compound	symmetry	functional	calculated band gap [eV]	observed
CeP	Fm-3m	DFT-HSE06	0.00	-
ordered ZnTe0.2Se0.8	I-4m2	GW (G0W0 from r2SCAN)	2.36	-
InLa5Se8	I-4	DFT-HSE06	1.26	-
MnPb2SbO8	C2/m	DFT-HSE06	0.69	-
VI2Br	Amm2	DFT-HSE06	1.75	-
RuScBiO6	P-31c	DFT-HSE06	0.00	-
In2Na2GeSe6	Cc	DFT-HSE06	2.39	band gap = 2.47 eV (powder, UV-vis-NIR diffuse reflectance)
Zn2CoTi3	P4/mmm	DFT-r2SCAN	0.00	-
AlNiCoFe	F-43m	DFT-HSE06	0.00	-
Pb2GeS4	P21/c	DFT-HSE06	2.66	band gap = 2.29 eV (α, monoclinic)
AlZnPd6	Cmmm	DFT-r2SCAN	0.00	-
ZrLa3Tl3S8	R-3m	DFT-HSE06	1.92	-
ordered Cs1.5K0.5Se	P-4m2	DFT-HSE06	2.58	-
NbK2Si6O15	P-1	DFT-r2SCAN	0.98	-
ZnAs2O4	P42/mbc	DFT-r2SCAN	3.37	-
Heusler Pd2TiAl	Fm-3m	DFT-r2SCAN	0.00	-